Simulation summary

Formula & Space group & Case & Method & Remark & Result & experiment \\
\hline
KScIrO$_{4}$ & I4mm, No. 107 & - & DFT-PBE & - & density of states N(E) averaged over approximately E$_{F}$ ± 0.2 eV 0.645 states/eV per atom & - \\
InGa2N3 & R3 & - & GFN1-xTB (tight binding) & - & mean atomic volume 14.2 Å³/atom & - \\
Sr2CdFeO4 & I4/mmm & -2.4% biaxial strain in the (100) plane & BLYP & - & net magnetic moment μ 0.35 μB per atom & - \\
FeCoPdNi & Pmmm, No. 47 & - & DFT-PBE & - & density of states N(E) averaged over approximately E$_{F}$ ± 0.2 eV 0.684 states/eV per atom; spin polarization near E$_{F}$ -59.02 %; maximum local spin moment 2.842 Bohr magnetons & - \\
Cs$_{2}$Au$_{2}$Br$_{5}$Cl & Fmm2, No. 42 & - & HSE06@PBE & - & calculated E$_{g}$ 1.31 eV & - \\
ordered Hf$_{0.5}$Zr$_{0.5}$S$_{2}$ & - & freestanding sheet, both in-plane lattice constants changed by +0.75% & DFT-PBEsol & - & total energy per atom referenced to zero strain 1.224 meV per atom; mean in-plane 2D stress (positive = tensile) 0.700 N/m & - \\
BaCaHf$_{2}$O$_{6}$ & P4/mmm, No. 123 & at a pressure of 3 GPa & DFT-PBE & - & calculated minimum vertical band gap 3.698 eV & - \\
BaFCl & P4/nmm & -1.5% biaxial strain in the (100) plane & DFT-PBEsol & - & m$_{h}$* (harmonic average over directions) 1.330 m_e; total energy per atom referenced to zero strain 3.131 meV per atom; average in-plane normal stress (+ tensile, − compressive) -1.327 GPa & - \\
Sb$_{2}$AlP$_{3}$ & P$\bar{6}$m2, No. 187 & in the Sb$_{2}$GaP$_{3}$ lattice & DFT (LDA) & - & density of states N(E) averaged over approximately E$_{F}$ ± 0.2 eV 0.321 states/eV per atom & - \\
TaCoAl$_{10}$ & R$\bar{3}$, No. 148 & (0001) biaxial strain, ε = -2.4% & PET-MAD-S 1.6 (machine-learned potential) & - & total energy per atom referenced to zero strain 11.04 meV per atom; average in-plane normal stress (+ tensile, − compressive) -5.297 GPa & - \\
PtNi$_{3}$Cu$_{2}$Al$_{4}$ & P3m1, No. 156 & - & EAM (force field) & - & Hill-averaged shear modulus G$_{H}$ 18.96 GPa; E$_{VRH}$ 53.18 GPa; second-order elastic constant C$_{11}$ 125.4 GPa; second-order elastic constant C$_{12}$ 102.2 GPa; second-order elastic constant C$_{13}$ 62.96 GPa; second-order elastic constant C$_{33}$ 121.1 GPa & - \\
MgO & Fm$\bar{3}$m, No. 225 & - & DFT-PBE & - & mean atomic volume 9.8 Å³/atom & volume = 9.33 Å³/atom (298 K, diffraction) \\
SnO & F$\bar{4}$3m, No. 216 & - & rev-vdW-DF2 & - & calculated density 5.550 g/cm3; mean NN distance 2.357 Å; a-axis lattice constant 5.443 Å; shortest Sn–X distance (X any atom) 2.357 Å & SnO (tetragonal, P4/nmm): density = 6.446 g/cm³ (273 K) \\
ordered Ta$_{0.5}$Nb$_{0.5}$Ru & P4/mmm, No. 123 & (001) biaxial strain, ε = +0.8% & optB88-vdW & doubtful & total energy per atom referenced to zero strain 1.994 meV per atom & - \\
V$_{3}$PdCu$_{3}$Mg & P4mm, No. 99 & - & revPBE & - & ΔH$_{f}$ 0.05 eV atom⁻¹ & - \\
ordered Mg$_{0.75}$Cd$_{0.25}$ & Pm$\bar{3}$m, No. 221 & +2.4% uniaxial deformation along [001], cell otherwise fixed & PBEsol+SOC & - & density of states N(E) averaged over approximately E$_{F}$ ± 0.2 eV 0.421 states/eV per atom; average band velocity magnitude at E$_{F}$ 10.29 10⁵ m/s & - \\
LaScO$_{3}$ & P3m1, No. 156 & - & HSEsol & - & calculated E$_{g}$ 5.11 eV & LaScO3 (Pnma): band gap = 6.0 eV (onset of optical conductivity) \\
Hf4CN3 & C2/m & started as C2/m (form 1) & DFT-PBE & - & mean atomic volume 11.8 Å³/atom & - \\
V$_{3}$AgO$_{6}$ & P2, No. 3 & - & DFT (r2SCAN) & - & maximum local spin moment 1.660 Bohr magnetons & - \\
TiSi$_{2}$O$_{6}$ & C222, No. 21 & ordered P2 structure with 33% unlike-atom pairs & rigid-ion Morse (force field) & - & configurational energy relative to the ordered C222 structure containing 67% unlike pairs 10.56 meV per atom & - \\
Pd & Fm-3m & at 6 GPa & r²SCAN+SOC & - & density of states N(E) averaged over approximately E$_{F}$ ± 0.2 eV 1.955 states/eV per atom; average band velocity magnitude at E$_{F}$ 2.983 10⁵ m/s & - \\
AlGa$_{5}$N$_{6}$ & Cm, No. 8 & - & GFN1-xTB (tight binding) & - & mean atomic volume 12.9 Å³/atom & - \\
Os$_{2}$N$_{3}$F$_{3}$ & C2, No. 5 & - & DFT-PBEsol & doubtful & ΔH$_{f}$ -0.45 eV atom⁻¹ & - \\
CoFe & R$\bar{3}$m, No. 166 & - & r²SCAN+rVV10 & - & density of states N(E) averaged over approximately E$_{F}$ ± 0.2 eV 0.745 states/eV per atom; average band velocity magnitude at E$_{F}$ 3.602 10⁵ m/s; spin polarization near E$_{F}$ -66.91 %; maximum local spin moment 2.731 Bohr magnetons & CoFe (CuZn type, Pm-3m): ordered moment = 3 μB (for Fe, ordered state) \\
NbSiC2 & P3m1 & - & DFT-PBEsol & - & ΔH$_{f}$ 0.05 eV atom⁻¹ & - \\
ordered W$_{0.5}$Mo$_{0.5}$O$_{3}$ & P4mm, No. 99 & - & DFT-PBE & doubtful: the gap is so narrow that the bands may be inverted & effective mass of electrons 0.23 m_e & - \\
Mg$_{2}$CdSn$_{2}$S$_{5}$ & I4/mmm, No. 139 & - & DFT-PBE & - & ΔH$_{f}$ -0.77 eV atom⁻¹ & - \\
ordered WS$_{1.5}$Se$_{0.5}$ & P3m1, No. 156 & - & PBE+D3(BJ) & - & effective mass of electrons 0.49 m_e & - \\
O3-NiO$_{2}$ & - & - & PBE+D3(BJ) & - & mean atomic volume 11.0 Å³/atom & - \\
alpha-MgH2 & P42/mnm & at 4 GPa & DFT (r2SCAN) & - & effective mass of electrons 0.52 m_e & - \\
Ti$_{4}$ZnGeC$_{2}$ & P$\bar{6}$m2, No. 187 & - & PET-MAD-S 1.6 (machine-learned potential) & - & ΔH$_{f}$ -0.81 eV atom⁻¹ & - \\
ZrTi2SnS8 & - & sheet, +4% biaxial strain in its plane & DFT-PBEsol & - & ionization potential (IP) 6.44 eV & - \\